Bi2TeSeS (C2/m) / rMS-RPBEl / calculated smallest direct gap 0.312 eV
PrTiGe (P4/nmm), +0.8% biaxial strain in the (100) plane / PBEsol / volume 21.1 Å³/atom [experimental value: unstrained PrTiGe (P4/nmm): volume = 22.24 Å³/atom (diffraction)]
K2In2O2TeS (Pmm2) / PBEsol / density of states within about 0.2 eV of the Fermi level 0.192 states/eV per atom
naphthalene (C10H8), at 0.5 GPa / r²SCAN+D3(BJ) / electron effective mass 3.13 m_e
BaIr2BAs (I4mm), +3.6% shear strain between [110] and [001] / sX-LDA / calculated band gap 0.00 eV
Ta2CrZn (P4/mmm) / MS-PBEl / density of states within about 0.2 eV of the Fermi level 0.356 states/eV per atom / mean Fermi velocity 3.480 10⁵ m/s
Heusler MnCo2Si, +2.4% biaxial strain in the (001) plane / TM / density of states within about 0.2 eV of the Fermi level 0.321 states/eV per atom / mean Fermi velocity 4.893 10⁵ m/s / spin polarisation near the Fermi level 99.97 % / largest spin moment on one atom 2.991 μB / energy relative to the unstrained cell 13.31 meV/atom / mean in-plane stress, positive in tension 8.082 GPa [experimental value: unstrained MnCo2Si (Heusler, Fm-3m): ordered moment = 3.57 μB (for Mn)]
VCo2Al (P4/mmm) / r2SCAN / density 6.939 g/cm³ / mean distance to the nearest neighbour 2.467 Å / lattice constant a 5.710 Å / lattice constant c 5.748 Å / mean distance from the V site to its 8 nearest neighbours 2.471 Å
InMo (P4/nmm) / HSE06 / density of states within about 0.2 eV of the Fermi level 0.366 states/eV per atom
LaOH (R-3m) / MACE-MPA-0 (machine-learned potential) / elastic constant C44 37.10 GPa / Poisson's ratio (Hill average) 0.277 / longitudinal speed of sound in a polycrystal 4.997 km/s / transverse speed of sound in a polycrystal 2.776 km/s / elastic Debye temperature 368.0 K
CoMn (P3m1), +2.4% biaxial strain in the (10-10) plane, other dimensions held / PBEsol / magnetic moment 0.72 μB/atom
Sb2S2Se (I41md) / PBEsol / formation energy -0.06 eV/atom
ordered Ba0.5Sr0.5PbTe2 (P2/m) / r2SCAN / hole mass (harmonic mean over directions) 0.373 m_e / shear modulus (Hill average) 21.10 GPa / Young's modulus (Hill average) 53.27 GPa / Poisson's ratio (Hill average) 0.262 / longitudinal speed of sound in a polycrystal 3.229 km/s
N (P63/mmc) / r²SCAN+rVV10 / calculated band gap 7.57 eV [experimental value: N2 (Pa-3): optical gap = 8.5 eV (film, 6 K, VUV absorption)]
TiSn2S6 (P-31m) / vdW-DF2 / volume 24.4 Å³/atom
Na3ScCl6 (R3), on the lattice of Na3LuCl6 / r²SCAN0 / calculated band gap 6.89 eV
Sr2Ti2Sb2OF2 (I4/mmm) / optB88-vdW / density of states within about 0.2 eV of the Fermi level 0.430 states/eV per atom
Ga4As3Bi (P-43m) / WC / volume 25.4 Å³/atom
TiCrSb (Pnma) / AM05 / magnetic moment 0.00 μB/atom
Mg2Pb3GeSn2S8 (C2/m) / PET-MAD-S 1.6 (machine-learned potential) (remark: without LO-TO splitting) / highest zone-center phonon 288 cm-1
Au3Sn (Fm-3m) / r2SCAN / volume 19.3 Å³/atom
MgAlInGeO6 (R3) / r²SCAN+rVV10 / electron effective mass 0.31 m_e
Co5Pt4 (I4/mmm) / EAM (force field) / elastic constant C44 90.86 GPa / Poisson's ratio (Hill average) 0.370 / longitudinal speed of sound in a polycrystal 4.413 km/s / transverse speed of sound in a polycrystal 2.005 km/s / elastic Debye temperature 288.6 K
Co3CuAl4 (P2/m), +3.6% uniaxial strain along [001] / r2SCAN / lattice constant a 4.078 Å / lattice constant b 2.761 Å / lattice constant c 8.718 Å / density 5.973 g/cm³ / mean distance to the nearest neighbour 2.448 Å / shortest distance from Co to its first shell of neighbours 2.429 Å
FeSi2 (Fm-3m), +1.5% shear strain between [110] and [001] / r2SCAN / density of states within about 0.2 eV of the Fermi level 0.842 states/eV per atom / mean Fermi velocity 4.240 10⁵ m/s / energy relative to the unstrained cell 0.454 meV/atom / shear stress 0.725 GPa
InSnCrH6 (P-6m2) / rVV10 / formation energy 0.27 eV/atom
α-Ti2O3, +1.5% uniaxial strain along [1-100] / r2SCAN / mean transverse strain -0.496 %
MnGaSn (I4/mmm), spins ferromagnetic / MN15-L / magnetic moment 1.10 μB/atom
Mg4Zn4S7Se (P3m1) / DD-RSH-CAM / calculated band gap 3.79 eV
RuPdAs (F-43m), on the lattice of RuPdP / HSE06 / calculated band gap 0.00 eV
Fe7Sn (I4/mmm), on the lattice of Fe7Ge / PBEsol (remark: doubtful) / magnetic moment 0.84 μB/atom
YRu (Pm-3m), -1.5% uniaxial strain along [111] / AM05 / volume 18.8 Å³/atom